DFT results

formula	space group	system	experiment	functional	volume [Å3/atom]
Cd₃Zn₂S₄Se	R3m	-1.5% uniaxial strain along [11-20]	-	DFT-r2SCAN	23.5
ZrTiZn4	F-43m	-	-	DFT-r2SCAN	15.7
MgZrF₆	R3̄	-	-	PET-MAD-S 1.6 (machine-learned potential)	14.7
Y₃MoO₆	R3̄	-	-	DFT-HSE06	14.0
In3Al3Sb2As4	P3m1	-	-	r²SCAN+D4	27.5
As₂Se₃	C2/m	+1.5% uniaxial strain along [100]	unstrained As2Se3 (C2/m): volume 23.13 Å³/atom (diffraction)	r²SCAN+D3(BJ)	24.3
Ga₂AsSb	Cm	-3% uniaxial strain along [100]	-	PET-OMat-S (machine-learned potential)	26.3
LiSrCuCl₅F	P1	-	-	HISS	21.4
CaLaIrRuSn2	Pmm2	-	-	r²SCAN-L	24.4
Cd5MgSe4Te2	P3m1	-	-	r²SCAN-L	30.7
MgHfPd2	P4/mmm	-	-	DFT-PBEsol	17.1
YRuIr	Imma	-3% biaxial strain in the (001) plane	-	DFT-HSE06	17.2
RbAuF₆	R3̄	-	-	r²SCAN+D3(BJ)-ATM	15.5
SrY₂F₈	C2/m	-	-	rev-vdW-DF2	13.4
Sc₂S₃	R3̄	at 1.5 GPa	-	DFT-PBEsol	20.6
BaSrMgIn	F4̄3m	-	-	PET-OMat-S (machine-learned potential)	37.2